Simulation summary

Crystal, Space group, System, Theory, "Calculated direct gap Eg,dir [eV]", observed
PbSnSe2, P4/nmm, "(001) surface, 12.1 Å film", HSE06, 0.881, -
Fr3OI, P63/mmc, "(10-10) surface, 7.0 Å film", r²SCAN, 1.871, -
Al2 Ga1 O6 Sc1, P-3m1, "(10-10) surface, 10.9 Å film", HSE06, 4.042, -
CuC3NH4I, P-1, -, HISS, 2.931, -
ordered Hg0.4Zn0.6S0.8Se0.2, I-4m2, -, vdW-DF3-opt1, 0.428, -
Ge1 Pt1 S1, Pca2_1, "(010) surface, 11.8 Å film", HSE06, 1.631, -
Cd2 S3 Zn1, P6_3mc, "(10-10) surface, 10.4 Å film", HSE06, 2.587, -
ordered GaP0.2As0.8, I-4m2, "(100) surface, 6.0 Å film", r²SCAN, 1.065, "bulk GaP0.2As0.8 (alloy, F-43m): band gap = 1.62 eV (300 K)"